{"formula": "RhCu", "sg": "P4/mmm", "xc": "r²SCAN+rVV10", "calculated bandgap energy [eV]": 0.00}
{"formula": "ordered HgS0.75Te0.25", "sg": "Amm2", "case": "constrained to the Cd4S3Te lattice", "xc": "r2SCAN", "average nearest-neighbor distance ⟨d_NN⟩ [Å]": 2.583, "mean distance between the mercury site and the 4 closest atoms [Å]": 2.623}
{"formula": "Na2TiWN4", "sg": "I-4", "xc": "r2SCAN", "maximum phonon frequency at Γ (simulation cell) [cm-1]": 993.7}
{"formula": "AlSb", "xc": "AFQMC", "E_coh [eV atom⁻¹]": 3.478, "measured": "cohesive energy = 3.6 eV per atom (enthalpy of atomisation)"}
{"formula": "Hf2Ta3MoC6", "sg": "P-3m1", "xc": "SevenNet-l3i5 (machine-learned potential)", "incompressibility [GPa]": 313}
{"formula": "AlN", "sg": "P4_2/mnm", "case": "+1.5% uniaxial deformation along [110]", "xc": "HSE06+BSE", "real part of the complex refractive index at 589 nm with excitonic effects": 2.181, "measured": "unstrained AlN (wurtzite, P63mc): refractive index = 2.15 (300 K, infrared)"}
{"formula": "trigonal GeSb4Te7", "case": "+1.5% uniaxial deformation along [11-20]", "xc": "r²SCAN+SOC", "remark": "doubtful: the gap is so narrow that the bands may be crossed or inverted", "calculated bandgap energy [eV]": 0.02, "measured": "GeSb4Te7 (amorphous): optical gap = 0.5 eV (film, optical transmission)"}
{"formula": "ordered In0.8Al0.2P0.8Sb0.2", "sg": "R3m", "xc": "vdW-DF3-opt1", "volume [Å^3/atom]": 26.2}
{"formula": "La3In2Si", "sg": "P-3m1", "xc": "optB88-vdW", "electronic density of states near the Fermi level (within about 0.2 eV) [states/eV per atom]": 0.551}
{"formula": "ordered HfS0.5Se1.5", "sg": "P-3m1", "xc": "rVV10", "incompressibility [GPa]": 36}
{"formula": "ordered Mg0.25Zn0.75O", "sg": "R-3m", "xc": "r2SCAN", "Tr(κ_L)/3 at 300 K [W/(m·K)]": 7.070, "basal-plane (⊥ c) lattice thermal conductivity at T = 300 K [W/(m·K)]": 7.750, "κ_L along the c axis at 300 K [W/(m·K)]": 5.710, "mean κ_lat of the monoisotopic crystal at T = 300 K [W/(m·K)]": 7.182}
{"formula": "Sc4Ga2N", "sg": "I4/mmm", "xc": "HSE06", "calculated bandgap energy [eV]": 0.00}
{"formula": "AlGaSSe2", "sg": "R3m", "xc": "r²SCAN+D3(BJ)", "average electron effective mass [m0]": 0.36}
{"formula": "Li2O", "sg": "Fm-3m", "case": "+1.5% uniaxial deformation along [001]", "xc": "r²SCAN+D4", "volume [Å^3/atom]": 8.0, "measured": "unstrained Li2O (Fm-3m): volume = 8.18 Å³/atom (diffraction)"}
{"formula": "ordered NaIn0.5Al0.5SeS", "sg": "C2", "xc": "LDA", "formation energy [eV atom⁻¹]": -1.02}
{"formula": "NaAlSbH", "sg": "R3m", "xc": "HSE06", "calculated smallest direct gap [eV]": 2.823}
{"formula": "Ti2CrFe", "sg": "Fm-3m", "xc": "PBEsol+DMFT", "maximum PM-phase persistent d-shell moment [Bohr magnetons]": 1.335, "largest instantaneous d-electron local moment [Bohr magnetons]": 2.337, "quasiparticle mass enhancement 1/Z": 1.966}
{"formula": "AlNbO4", "sg": "I-4m2", "xc": "PBEsol", "C13 [GPa]": 129.2, "C33 [GPa]": 222.7, "C44 [GPa]": 51.02, "Poisson's ratio from the Hill-averaged bulk and shear moduli": 0.339, "aggregate compressional wave velocity V_P [km s⁻¹]": 7.836, "polycrystalline transverse sound velocity [km s⁻¹]": 3.865}
{"formula": "ordered Hg0.4Zn0.6S0.8Se0.2", "sg": "R3m", "xc": "AK13", "average electron effective mass [m0]": 0.25}
{"formula": "nine-layer rhombohedral BaRuO3", "case": "-1.2% uniaxial deformation along [11-20]", "xc": "r2SCAN", "mean transverse strain ε_trans [%]": 0.352}
{"formula": "Ba3Bi2", "sg": "P-3m1", "xc": "r2SCAN", "unit-cell parameter a [Å]": 6.001, "lattice parameter c [Å]": 7.536, "ρ_calc [g cm⁻³]": 5.864, "average nearest-neighbor distance ⟨d_NN⟩ [Å]": 3.591}
{"formula": "AgSbSn", "sg": "Amm2", "xc": "HSE06", "remark": "doubtful: it includes the strain energy of another functional's geometry", "formation energy [eV atom⁻¹]": 0.12}
{"formula": "TiTa3Zr2N6", "sg": "R32", "xc": "PBEsol", "incompressibility [GPa]": 313}
{"formula": "Ga2AlNP2", "sg": "Imm2", "xc": "r²SCANh", "calculated smallest direct gap [eV]": 1.258}
{"formula": "Si2CSn", "sg": "Fmm2", "case": "biaxially strained by -3% in the (010) plane", "xc": "HSE06", "volume [Å^3/atom]": 17.7}
{"formula": "GeSe2", "sg": "P3_121", "xc": "HSE06", "frequency of the lowest Γ-point optical mode (negative values denote imaginary frequencies) [cm-1]": 26.07}
{"formula": "Ti2IrRh3Sn2", "sg": "C222", "xc": "r2SCAN", "avg. distance from Ir to its 12 NNs [Å]": 2.809}
{"formula": "hexagonal InFeO3", "sg": "P6_3/mmc", "case": "P = 9 GPa", "xc": "PBEsol+DMFT", "remark": "not the ground state", "maximum PM-phase persistent d-shell moment [Bohr magnetons]": 4.653, "largest instantaneous d-electron local moment [Bohr magnetons]": 4.684}
{"formula": "Mg3BN3", "sg": "P4/mmm", "xc": "B1WC", "calculated bandgap energy [eV]": 1.28}
{"formula": "CaSnTe2", "sg": "R-3m", "xc": "mBEEF", "hole eff. mass (directional harmonic avg.) [m0]": 0.272}
{"formula": "TiSiO4", "sg": "P2/c", "xc": "r2SCAN", "ρ_calc [g cm⁻³]": 4.353, "average nearest-neighbor distance ⟨d_NN⟩ [Å]": 1.790, "unit-cell parameter a [Å]": 4.354, "lattice constant b [Å]": 5.231, "lattice parameter c [Å]": 4.692, "lattice angle β of the conventional cell [degrees]": 92.35}
{"formula": "epsilon-InSe", "sg": "P-6m2", "case": "at 6 GPa", "xc": "HSE06+D3(BJ)", "calculated smallest direct gap [eV]": 1.448, "measured": "InSe (P-6m2) at ambient pressure: band gap = 1.31 eV (4 K, near-band-edge photoluminescence peak)"}